First-principles data

| Crystal | Symmetry | Case | Method | Remark | Result | experimental value |
|---|---|---|---|---|---|---|
| rutile tin dioxide | P42/mnm, #136 | +1% biaxial strain in the (110) plane | DFT (r2SCAN) | - | a 4.775 Å; length of lattice vector c 3.233 Å; density 6.792 g/cc; average nearest-neighbor distance ⟨d_NN⟩ 2.067 Å; shortest Sn–neighbor distance in the first coordination shell 2.056 Å; largest Sn–ligand distance in the first coordination shell 2.085 Å | unstrained SnO2 (tetragonal, P42/mnm): a = 4.738, c = 3.187 Å, density = 7 g/cm³ |
| SrPdGa3 | Cmcm | +2% uniaxial strain along [100] | DFT (r2SCAN) | - | average volume per atom 20 Å^3/atom | - |
| Cs3TaO8 | I-42m, #121 | - | DFT (r2SCAN) | - | electron effective mass 1.17 m_0 | - |
| wurtzite CdS | P63mc | - | DFT (r2SCAN) | - | average volume per atom 25 Å^3/atom | volume = 25.12 Å³/atom (diffraction) |
| ZrS2 (zirconium disulfide) | Pca21, #29 | at 7.5 GPa | HSE06@PBE | - | theoretical E_g (direct) 2.168 eV | - |
| Pb2HfTiO6 | Fm-3m, #225 | - | DFT (PBEsol) | - | average volume per atom 13 Å^3/atom | - |
| R8 silicon | R-3, #148 | - | DFT (PBE) | - | average volume per atom 18 Å^3/atom | Si (Fd-3m): volume = 20.02 Å³/atom (300 K, diffraction) |
| AuIn3 | P63/mmc, #194 | - | PBE+D3(BJ) | - | mean density of states in a window of roughly ±0.2 eV centred on E_F 0.400 states/eV per atom | - |
| Fe2RhPtB4 | Pm | - | MACE-MPA-0 (machine-learned potential) | - | ΔH_f -0.2 eV/atom | - |
| ZnHgS2 | P-4m2, #115 | +1.5% uniaxial strain along [100], other dimensions held | DFT (PBEsol) | - | theoretical E_g (direct) 0.391 eV | - |
| InBNP | P3m1 | - | MACE-MPA-0 (machine-learned potential) | - | C44 27.47 GPa; polycrystalline Poisson's ratio ν (Hill average) 0.283; v_L (polycrystal) 5.064 km/s; polycrystalline transverse sound velocity 2.784 km/s; elastic Debye temperature θ_D 381.4 K | - |
| Mn4N (tetramanganese nitride) | Pm-3m, #221 | -2.4% biaxial strain in the (111) plane | DFT (PBE) | doubtful: it includes the strain energy of another functional's geometry | energy difference ΔE with respect to the unstrained lattice 42.19 meV atom⁻¹ | - |
| La2FeAlO6 | P4/mmm, #123 | - | DFT (PBEsol) | doubtful | total magnetic moment per atom 0.2 μ_B/atom | - |
| Ta3Ge4Si2 | C222, #21 | -1% uniaxial strain along [001] | DFT (r2SCAN) | - | mean density of states in a window of roughly ±0.2 eV centred on E_F 0.340 states/eV per atom; energy difference ΔE with respect to the unstrained lattice 2.192 meV atom⁻¹; uniaxial stress (tension positive) -4.433 GPa | - |
| SbFeSe3 | R3 | -1.6% uniaxial strain along [11-20] | DFT (PBEsol) | - | average lateral strain 0.652 % | - |
| IrPtPd2Si4 | Pm | - | PET-OMat-S (machine-learned potential) | - | average volume per atom 15 Å^3/atom | - |
| ZrRuSiN | R3m, #160 | - | WC | - | mean density of states in a window of roughly ±0.2 eV centred on E_F 0.811 states/eV per atom; mean Fermi velocity ⟨v_F⟩ 2.206 10⁵ m/s | - |
| W3Mo2 | Fmmm, #69 | - | WC | - | mean density of states in a window of roughly ±0.2 eV centred on E_F 0.545 states/eV per atom | - |
| LiAc4HgGe2 | R-3m | +1% uniaxial strain along [0001] | PET-MAD-S 1.6 (machine-learned potential) | - | average volume per atom 31 Å^3/atom | - |
| 2H-WSSe | - | - | PBE0@PBE | - | theoretical bandgap energy 1.9 eV | WSSe (P3m1): optical gap = 1.89 eV (film, 1 layer, 4 K, reflectance contrast and photoluminescence) |
| Hf2SSe2Te | P3m1 | P3m1 order with 20% unlike pairs | SCAN | - | mean density of states in a window of roughly ±0.4 eV centred on E_F 0.160 states/eV per atom | - |
| Pb2SiGe3 | P3m1, #156 | +2% biaxial strain in the (0001) plane | DFT (PBE) | - | strain component in the direction normal to (0001) -1.350 % | - |
| CuPt-type InGaP2 | - | +0.75% biaxial strain in the (0001) plane | MACE-MPA-0+D3(BJ) (machine-learned potential) | - | average volume per atom 23 Å^3/atom | - |
| TaCrAlC | P63mc, #186 | - | DFT (PBE) | - | density 8.757 g/cc; average nearest-neighbor distance ⟨d_NN⟩ 2.204 Å; a 3.001 Å; length of lattice vector c 13.22 Å; ⟨d_NN⟩ (Ta site, 3-fold coordination) 2.176 Å | - |